Q: What does SevenNet-0 (machine-learned potential) give for AgIn2Br7 [R-3m]?
A: The frequency of the lowest Γ-point optical mode (negative values denote imaginary frequencies) is -73.08 cm⁻¹.

Q: What does SevenNet-0 (machine-learned potential) give for rhombohedral Ti2CoAl2 [#160]?
A: The frequency of the lowest Γ-point optical mode (negative values denote imaginary frequencies) is 57.41 cm⁻¹.

Task: estimate the r²SCAN result for tetragonal FeRu4In5 [#123].
Answer: magnetization M 0.26 μ_B/atom

Q: What does GGA-PBEsol give for a two-dimensional structure of Nb2S3Te (+0.8% uniaxial strain along the shortest lattice vector) (remark: doubtful)?
A: The vacuum work function is 5.75 eV.

Task: estimate the HSE result for orthorhombic LiSb3O4F2 [#38].
Answer: formation enthalpy -1.62 eV atom⁻¹

Task: estimate the optB88-vdW+U result for T′-lanthanum copper oxide.
Answer: density of states within about 0.2 eV of the Fermi energy 0.227 states/eV per atom

Q: What does MACE-MPA-0 (machine-learned potential) give for rhombohedral IrCo4Rh2 [#160]?
A: The formation enthalpy is 0.08 eV atom⁻¹.

Task: estimate the GGA-PBEsol result for cubic MnPtNiGa [#216] (P = 4 GPa).
Answer: cell volume per atom 12.9 Å^3/atom

Task: estimate the QSGW result for Ca2ScBiO6 [Fm-3m].
Answer: calculated lowest direct band-gap energy E_dir 5.523 eV

Task: estimate the r²SCAN result for PdPt4 [C2/m] (+0.5% uniaxial strain along [010]).
Answer: maximum distance from Pd to its first-shell neighbors 2.794 Å and avg. transverse strain ε_T -0.202 %

Q: What does SCAN0 give for orthorhombic strontium hafnium selenide [#38]?
A: The onset energy of strong light absorption (abs. coeff. 10/μm) is 2.853 eV, the optical reflectance for 589 nm light is 24.39 %, the refractive index n (λ = 589 nm) is 2.952, the absorption index k at 589 nm is 0.000, the refractive index n (λ = 193 nm) is 2.146 and the absorption index k at 193 nm is 1.540.

Task: estimate the r²SCAN result for orthorhombic Zn2CdSnO4 [#44].
Answer: cell volume per atom 16.1 Å^3/atom

Task: estimate the r²SCAN result for Sr3CaZr4O12 [P-42m] (remark: doubtful).
Answer: hole effective mass m_h* harmonically averaged over directions 2.885 m0

Q: What does r2SCANh give for monoclinic In4AlP3SbAs [#8] (P1-ordered, unlike-pair fraction 67%) (remark: doubtful: it includes the strain energy of another functional's geometry)?
A: The relative energy E_rel (reference: Cm ordering) is 3.374 meV atom⁻¹.

Q: What does DSH give for trigonal InAlAs2 [#156]?
A: The calculated lowest direct band-gap energy E_dir is 1.433 eV.

Task: estimate the GGA-PBEsol result for K2NiF4-type dicalcium germanate (-0.75% (001) biaxial strain).
Answer: effective mass of electrons 0.44 m0

Q: What does GFN1-xTB (tight binding) give for monoclinic Pb5SSe4 [#12] (+2% (001) biaxial strain)?
A: The energy difference ΔE with respect to the unstrained lattice is 8.772 meV atom⁻¹ and the average in-plane stress (tensile positive) is 2.793 GPa.

Task: estimate the rSCAN result for HP3-silicon(IV) sulfide (P = 1.5 GPa).
Answer: hole effective mass m_h* harmonically averaged over directions 1.035 m0

Task: estimate the GGA-PBEsol result for trigonal CoCu3Al6 [#156] ([1-100] axis strained uniaxially by -0.5%).
Answer: density of states within about 0.2 eV of the Fermi energy 0.192 states/eV per atom, energy difference ΔE with respect to the unstrained lattice 0.235 meV atom⁻¹ and axial stress under uniaxial loading (tensile positive) -0.960 GPa

When unstrained PdSe2 (layered pentagonal, Pbca) is measured, the band gap is 0.5 eV (optical transmission and reflection).
Q: What does HSE give for 1T-palladium diselenide [#164] ([0001] axis strained uniaxially by -1.2%)?
A: The calculated E_gap is 0.00 eV.

Q: What does r²SCAN give for rhombohedral YSc2In2N5 [#160]?
A: The calculated E_gap is 1.61 eV.

Q: What does r²SCAN give for orthorhombic WNi2Si3 [#26] (+1.5% (100) biaxial strain)?
A: The maximum distance from W to its first-shell neighbors is 2.903 Å and the perpendicular strain ε_⊥ along the (100) normal is -1.343 %.

Task: estimate the r²SCAN result for rhombohedral FeCu2Al4 [#166].
Answer: formation enthalpy -0.24 eV atom⁻¹

Q: What does r2SCAN+rVV10 give for cubic Ir7Pb [#225] (remark: doubtful: it includes the strain energy of another functional's geometry)?
A: The formation enthalpy is 0.22 eV atom⁻¹.

Task: estimate the GGA-PBEsol result for orthorhombic NbVReMoB4 [#38] (+1% (100) biaxial strain).
Answer: density of states within about 0.4 eV of the Fermi energy 0.448 states/eV per atom, energy difference ΔE with respect to the unstrained lattice 3.776 meV atom⁻¹ and average in-plane stress (tensile positive) 5.925 GPa

Task: estimate the GGA-PBEsol result for AlB2-type hafnium diboride ([0001] axis strained uniaxially by +3%).
Answer: frequency of the lowest Γ-point optical mode (negative values denote imaginary frequencies) 430.0 cm⁻¹

Q: What does SevenNet-0 (machine-learned potential) give for rhombohedral TcCuF6 [#148]?
A: The cell volume per atom is 14.2 Å^3/atom.

Q: What does WC give for tetragonal PtNi4 [#87]?
A: The calculated E_gap is 0.00 eV.

Q: What does PBEsol+SOC give for EuPo [Fm-3m]?
A: The magnetization M is 3.47 μ_B/atom.

Experiment gives unstrained WO3 (P21/c) an electron mass of 0.9 m_e (298 K, approximate value).
Task: estimate the AM05 result for hexagonal tungstic oxide [#191] ([1-100], [0001] shear strain component = +2.25%).
Answer: effective mass of electrons 0.23 m0

Q: What does rev-vdW-DF2 give for β-krypton(II) fluoride?
A: The hole effective mass m_h* harmonically averaged over directions is 2.172 m0.

Task: estimate the vdW-DF3-opt2 result for TaMoN [P4/nmm] (-1% uniaxial strain along [001]).
Answer: density of states within about 0.2 eV of the Fermi energy 0.275 states/eV per atom